Computed values

InTaO<sub>4</sub> (indium tantalate) (C2/m), +1.5% uniaxial strain along [010], other dimensions held / RS-DDH / computed direct gap E<sub>g</sub>,dir: 6.390 eV
CaIn2SnO6 (R3), at 12 GPa / PET-OMat-S (machine-learned potential) / atomic volume: 12.5 Å³ per atom
Na<sub>2</sub>ZrSe<sub>3</sub> (C2/m) / PET-OMAD-S (machine-learned potential) / ΔE<sub>f</sub>: -1.30 eV atom⁻¹
AuPAs (P3m1) / SevenNet-l3i5 (machine-learned potential) / ΔE<sub>f</sub>: 0.11 eV atom⁻¹
NiPd<sub>5</sub> (Cmmm) / r²SCAN / DOS within ~0.2 eV of E<sub>F</sub>: 1.220 states/eV per atom / near-E<sub>F</sub> spin polarization: -61.33 % / highest spin magnetic moment among all atomic sites: 1.126 Bohr magnetons
SiS<sub>2</sub> (silicon disulfide) (Pna2<sub>1</sub>), +0.75% biaxial strain in the (001) plane / HSE / unit cell dimension a: 5.939 angstrom / b: 7.936 angstrom / c: 5.791 angstrom / volumetric mass density: 2.244 g/cc / mean NN distance: 2.129 angstrom / shortest center-to-vertex distance in the S coordination polyhedron: 2.128 angstrom; vs measured: unstrained SiS2 (Ibam): density 2020 kg/m³ (298 K)
cadmium metagermanate ilmenite / GGA-PBEsol / total (electronic + ionic) dielectric constant: 13.7
ordered In<sub>0.75</sub>Ga<sub>0.25</sub>P<sub>0.25</sub>Sb<sub>0.75</sub> (Pm) / HSEsol / atomic volume: 30.1 Å³ per atom
CsYBiH (P3m1) / r²SCAN / min. optical phonon freq. at Γ (imag. as negative): 43.55 cm-1 / mean electronic dielectric constant ε<sub>∞</sub>: 5.326 / n<sub>∞</sub> (orientational average): 2.308 / double refraction (n<sub>e</sub> − n<sub>o</sub>): -0.391
CdGa<sub>2</sub>S<sub>3</sub>Se (P1) / GGA-PBEsol / electron effective mass: 0.19 m_0
AgIn<sub>2</sub>Sn (P4mm) / r²SCAN / unit cell dimension a: 3.258 angstrom / c: 8.976 angstrom / volumetric mass density: 7.952 g/cc / mean NN distance: 3.079 angstrom
TaMoSi (Cmcm) / GGA-PBEsol / atomic volume: 15.4 Å³ per atom
InGa<sub>5</sub>Te<sub>3</sub>Se<sub>3</sub> (Cm), +1% uniaxial strain along [010] / rVV10 / computed E<sub>g</sub>: 0.37 eV
L10 iron platinum / BEEF-vdW / net magnetization: 1.66 μB per atom; vs measured: net moment 1.7 μB/atom
LiBiTi<sub>2</sub>O<sub>6</sub> (P4mm) / r²SCAN (remark: doubtful) / c: 4.520 angstrom
ZrNb2AlC2 (P63/mmc) / PET-OMAD-S (machine-learned potential) / VRH shear modulus G: 113.2 GPa / E<sub>Hill</sub>: 278.0 GPa / C11: 305.5 GPa / C12: 90.01 GPa / C13: 112.3 GPa / C33: 289.9 GPa
LiAgP<sub>2</sub> (C2/m) / HSE / computed direct gap E<sub>g</sub>,dir: 2.068 eV
FeZn2 (Cmcm) / GGA-PBEsol / min. optical phonon freq. at Γ (imag. as negative): 86.44 cm-1
PbCdSe<sub>2</sub> (R3m) / rVV10 / computed direct gap E<sub>g</sub>,dir: 0.970 eV
Rb<sub>2</sub>BiSbO<sub>4</sub> (C2) / GGA-PBEsol / bulk modulus B: 26 GPa
BaAl<sub>2</sub>O<sub>4</sub> (barium aluminate) (P6<sub>3</sub>22), +1.5% uniaxial strain along [1-100], other dimensions held / r²SCAN / total energy per atom referenced to zero strain: 1.519 meV/atom / tension-positive uniaxial stress: 2.154 GPa
ordered ZnS<sub>0.25</sub>Se<sub>0.75</sub> (P3m1), at 3 GPa / PET-OMat-S (machine-learned potential) / atomic volume: 21.7 Å³ per atom
Ca<sub>6</sub>ZrS<sub>8</sub> (Fm-3m) / DD-RSH-CAM / computed direct gap E<sub>g</sub>,dir: 3.848 eV
Mg3Au4Zn (P4/mmm) / DFT-LDA (remark: doubtful: it includes the strain energy of another functional's geometry) / ΔE<sub>f</sub>: -0.55 eV atom⁻¹
TaPt (R-3m) / HSE (remark: doubtful: it includes the strain energy of another functional's geometry) / energy per atom referenced to the P4/mmm structure: 344.2 meV/atom
AgAuSe<sub>2</sub> (C2/m) / HISS (remark: doubtful: it relaxed to a cell whose proportions differ from the given one's by over 8%) / min. optical phonon freq. at Γ (imag. as negative): 40.79 cm-1
Rh<sub>2</sub>NiZn<sub>4</sub> (I4/mmm) / GGA-PBEsol / C33: 233.6 GPa / C44: 105.1 GPa / ν<sub>VRH</sub>: 0.302 / polycrystalline longitudinal sound velocity: 5.335 km/s / S-wave velocity of the polycrystalline material: 2.841 km/s / elastic-constant Debye temperature T<sub>D</sub>: 392.2 K
Ba2TiTaO6 (P4/mmm) / GGA-PBEsol / atomic volume: 13.1 Å³ per atom
V<sub>3</sub>Cr (P4/mmm) / DFT-LDA / min. optical phonon freq. at Γ (imag. as negative): 145.4 cm-1
SrCaGe (F-43m), on the lattice of SrCaSi / DFT-LDA / computed direct gap E<sub>g</sub>,dir: 0.324 eV
Sr<sub>4</sub>ZrPb<sub>3</sub>O<sub>12</sub> (P-1), +1.6% biaxial strain in the (010) plane, other dimensions held / HISS / computed E<sub>g</sub>: 2.50 eV
Zr<sub>3</sub>MoPt<sub>2</sub> (P4/mmm) / GGA-PBEsol (remark: without LO-TO splitting) / highest phonon wavenumber at q = 0 (without LO–TO splitting): 222 cm-1